First-principles data

GaAlN2 (P4/mmm), (110) surface, 6.2 Å film / PBE0@PBE / calculated smallest direct gap 3.181 eV
BeCdSn2P4 (I-4), (100)-oriented surface, film thickness 14.2 Å / PBE+D3 (remark: doubtful: the gap is so narrow that the bands may be crossed or inverted) / calculated smallest direct gap 0.263 eV
PbBr2 (R-3m), sheet, 3 layers / rVV10 / calculated smallest direct gap 2.423 eV [lab value: bulk PbBr2 (Pnma): optical gap = 3.97 eV (8 K, polarized reflectance)]
InGaAlP3 (Cm), (010) surface, 7.9 Å film / PBEsol / calculated smallest direct gap 1.470 eV
ordered Ga0.8Al0.2As (R3m), (11-20)-oriented surface, film thickness 6.1 Å / r²SCAN / calculated smallest direct gap 0.840 eV [lab value: Ga0.8Al0.2As (alloy, F-43m): band gap = 1.76 eV (film, low temperature, -400 mV bias, photocurrent onset)]
2H epsilon-gallium(II) selenide, free-standing 2D crystal, 2-layer slab / revPBE+D3(BJ) / calculated smallest direct gap 1.597 eV [lab value: bulk GaSe (2H epsilon layered hexagonal, P-6m2): smallest direct gap = 2.02 eV (300 K, optical absorption)]
rock-salt barium monoxide, (001)-oriented surface, film thickness 13.7 Å / HSE06@PBE / calculated smallest direct gap 3.391 eV [lab value: bulk BaO (NaCl type, Fm-3m): smallest direct gap = 3.98 eV (single crystal, 2 K, direct gap at X point)]
YNbO4 (yttrium niobate) (P2/c), (001)-oriented surface, film thickness 5.3 Å / PBE0@PBE / calculated smallest direct gap 6.813 eV [lab value: bulk YNbO4 (C2/c): band gap = 4.1 eV]